{"formula": "ordered Ba₀.₇₅Ca₀.₂₅S", "sg": "#65", "xc": "DFT-r2SCAN", "mean high-frequency relative permittivity": 4.474, "polarization-averaged long-wavelength refractive index": 2.115}
{"formula": "Ga₃Ge₂Y₃Zn", "sg": "#189", "xc": "MACE-MPA-0 (machine-learned potential)", "C44 [GPa]": 40.55, "Voigt-Reuss-Hill Poisson ratio ν_VRH": 0.330, "longitudinal sound speed in the polycrystalline material [km/s]": 4.180, "aggregate shear-wave velocity V_S [km/s]": 2.107, "Debye temperature (elastic) [K]": 256.1}
{"formula": "AsAuPb", "sg": "#156", "xc": "PET-OMAD-S (machine-learned potential)", "lowest zone-centre optic mode frequency (negative when imaginary) [cm^-1]": 58.12}
{"formula": "zircon-type LuPO4", "sg": "I41/amd", "case": "at 8 GPa", "observed": "LuPO4 (I41/amd) at ambient pressure: volume = 11.45 Å³/atom (diffraction)", "xc": "DFT-PBEsol", "volume per atom [Å^3/atom]": 10.9}
{"formula": "CsLi2SeCl", "sg": "I4mm", "xc": "DFT-r2SCAN", "remark": "doubtful", "hole conductivity effective mass (directional harmonic mean) [m_0]": 1.983}
{"formula": "CaNb2O6", "sg": "C2/m", "xc": "HSEsol", "calculated smallest valence-to-conduction band gap at the same k-point [eV]": 5.322, "hole conductivity effective mass (directional harmonic mean) [m_0]": 1.358, "Hill-averaged shear modulus G_H [GPa]": 54.69, "aggregate Young's modulus Y (VRH) [GPa]": 140.4, "Voigt-Reuss-Hill Poisson ratio ν_VRH": 0.283, "longitudinal sound speed in the polycrystalline material [km/s]": 6.394}
{"formula": "GeO₈Zr₃", "sg": "#121", "case": "(110)-plane biaxial strain: -2%", "observed": "unstrained GeO8Zr3 (I-42m): volume = 10.91 Å³/atom (diffraction)", "xc": "rigid-ion Morse (force field)", "volume per atom [Å^3/atom]": 10.8}
{"formula": "AuGe₂LaMg", "sg": "#119", "xc": "DFT (LDA)", "heat of formation [eV atom⁻¹]": -0.68}